BeHg₃Te₄ (P4̄3m)
functional: PBEsol
computed Eg: 0.17 eV

PtInSn (F4̄3m)
functional: PBEsol
computed Eg: 0.00 eV

AgAlC₄N₄ (P4̄3m)
functional: vdW-DF3-opt2
computed Eg: 3.83 eV

CdGeTeO₆ (P312)
functional: BEEF-vdW
computed Eg: 1.76 eV

LaAuSn (P63mc), -1% biaxial strain in the (0001) plane
functional: vdW-DF
computed Eg: 0.00 eV

TiNbMoCu (F4̄3m), (001)-plane biaxial strain: +0.5%
functional: AM05
computed Eg: 0.00 eV

Ba₃B₂Ti₃O₁₂ (P6̄2m)
functional: PBEsol
computed Eg: 2.27 eV

Na2SiSO6 (R3)
functional: ωB97X
computed Eg: 11.47 eV

BaZnCd₃ (I4mm)
functional: HSE06
computed Eg: 0.00 eV

HfZrMn₄ (F4̄3m)
functional: HSE06
computed Eg: 0.00 eV

Zn6GeO8 (Fm-3m)
functional: HSE06
computed Eg: 3.18 eV

Y2MnRe3Al4C2 (Fmmm)
functional: PBEsol+DMFT
computed Eg: 0.00 eV

MgGeN₂ (R3m)
functional: HLE17
computed Eg: 0.51 eV
experiment: MgGeN2 (Pna21): band gap 4.28 eV (film, optical transmittance)

L12 FePt₃ (Pm3̄m)
functional: r2SCAN+rVV10
remark: not the ground state
computed Eg: 0.00 eV

K₂PdCl₃Br (Amm2)
functional: LC-ωPBE+SOC
computed Eg: 8.27 eV

LuBiO₄ (P2/c)
functional: HSE06
computed Eg: 2.03 eV

Rh₂ZnIn (P4/mmm), (110)-plane biaxial strain: -2%
functional: LDA
computed Eg: 0.00 eV

GaAl₂BN₄ (I4̄)
functional: PBE0
computed Eg: 5.07 eV

Al₄PAs₂Sb (R3m)
functional: SOGGA
computed Eg: 0.25 eV

CdO (F-43m), at 3 GPa
functional: optB88-vdW
computed Eg: 0.00 eV
experiment: CdO (rock-salt, Fm-3m) at ambient pressure: band gap 0.8 eV (298 K, indirect)

Ti₃Si₂ (P4/mbm)
functional: HISS
computed Eg: 0.00 eV

Zn5Cu4 (I4/mmm), at 4 GPa
functional: r²SCAN
computed Eg: 0.00 eV

SrTaP₂O₈ (C2/m), biaxially strained by +2% in the (001) plane, cell otherwise fixed
functional: HSE06
computed Eg: 0.00 eV

BaPdTe (I4₁md)
functional: r²SCAN
computed Eg: 0.53 eV